Calculated properties

In the lab, MnO (Fm-3m) shows a volume of 10.96 Å³/atom (diffraction). When MnO (R3m) is calculated with SevenNet-l3i5 (machine-learned potential) (remark: not the ground state), the cell volume per atom is 14.1 Å³ per atom.
We ran r2SCAN on boron arsenide (BAs) (P4₂/mnm) and found that its mh* (harmonic average over directions) is 0.292 m₀.
When As1 Ca1 Mg1 P1 Sr1 (Cmc2₁) (+2.4% biaxial strain parallel to (100)) is calculated with PBEsol+D3(BJ), the calculated Eg^dir is 1.286 eV.
We ran rVV10 on Mo2 Se10 Sn2 V1 (P3̄m1) (at the lattice parameters of Sn₂VMo₂S₁₀) and found that its net magnetic moment μ is 0.07 μB per atom.
When Hf1 P1 Ti1 (P6̄2m) is calculated with PET-OMAD-S (machine-learned potential), the formation energy per atom is -1.20 eV/atom.
When Fe2Ga2O5 (P-3m1) (spins ferromagnetic) is calculated with rVV10, the net magnetic moment μ is 0.91 μB per atom.
When Cl6 Mg1 Na1 Sb1 (P312) is calculated with HSE06, the formation energy per atom is -1.47 eV/atom.
We ran r2SCAN on Cl5 Cs2 Sc1 (P4/mmm) and found that its calculated Eg is 3.96 eV.